NbVCN (R3m) by DFT-PBEsol → E_f -0.87 eV atom⁻¹
Na4H3I (Pm-3m) by DFT (LDA) → mh* (harmonic average over directions) 1.171 m0, VRH shear modulus G 13.73 GPa, Hill Young's modulus EH 33.89 GPa, highest phonon frequency at q = 0 for the cell used in the calculation 522.8 cm-1, Hill-averaged Poisson ratio 0.234, vL (polycrystal) 4.262 km/s
IrRu5 (R32) by DFT-PBEsol → c33 719.8 GPa, c44 197.2 GPa, intraband plasma frequency ωp (isotropic average) 7.979 eV, in-plane Drude plasma frequency 7.667 eV, free-carrier plasma energy in the c direction 8.571 eV, orientation-averaged ρλ product 5.233 10⁻¹⁶ Ω m²
strontium monosilicide (Cmcm), in the unit cell of CaSi by DFT-r2SCAN → D(E) averaged from about 0.2 eV below to about 0.2 eV above EF 0.272 states/eV per atom, average Fermi velocity 3.752 10⁵ m/s, intraband plasma frequency ωp (isotropic average) 2.253 eV, orientation-averaged ρλ product 44.56 10⁻¹⁶ Ω m²
In5AlSc2 (I4/mmm) by PET-OMAD-S (machine-learned potential) → bulk modulus 73 GPa
AgScSe2 (P-3m1), +1.5% (0001) biaxial strain, out-of-plane dimension fixed by GLLB-SC → average electron effective mass 0.84 m0
aluminium arsenide, under uniaxial strain of +1.6% in the [001] direction by GW (G0W0@PBE) → calculated minimum direct energy gap 2.865 eV; vs measured: unstrained AlAs (F-43m): smallest direct gap = 3.02 eV (298 K, at zone centre)
SiSn (P-6m2) by DFT-r2SCAN → lattice constant a 4.232 angstrom, lattice parameter c 6.995 angstrom, density ρ 4.494 g/cm^3, nearest-neighbor distance averaged over all atoms 2.485 angstrom, shortest Si–neighbor distance in the first coordination shell 2.369 angstrom, largest Si–ligand distance in the first coordination shell 2.602 angstrom
hcp Re (P63/mmc), at 2.5 GPa by DFT-PBEsol → ab-plane electron-phonon resistivity at 300 K 13.71 μΩ·cm, c-axis electron-phonon resistivity at 300 K 9.669 μΩ·cm, EPC constant λ 0.659, conduction-electron mean free path at 300 K 5.673 nm; vs measured: Re (P63/mmc) at ambient pressure: resistivity = 17.5 μΩ cm (single crystal, in the basal plane, 275 K), electron–phonon coupling constant = 0.46 (by McMillan's formula, McMillan formula from Tc and Debye temperature); Re (hcp, P63/mmc) at ambient pressure: resistivity = 17.63 μΩ cm (single crystal, along c, 300 K)
rocksalt lead monoselenide (Fm-3m) by DFT-HSE06 → calculated band gap Eg 0.79 eV; vs measured: band gap = 0.27 eV (halite)
AlB2-type TiB2 (P6/mmm) by DFT-PBEsol (remark: without LO-TO splitting) → maximum zone-center phonon frequency (no LO-TO splitting) 901 cm-1
PtTiSi (F-43m) by DFT-PBEsol → Hill-averaged Poisson ratio 0.320, vL (polycrystal) 5.555 km/s, shear sound speed (polycrystalline) 2.859 km/s, elastic Debye temperature θD 373.7 K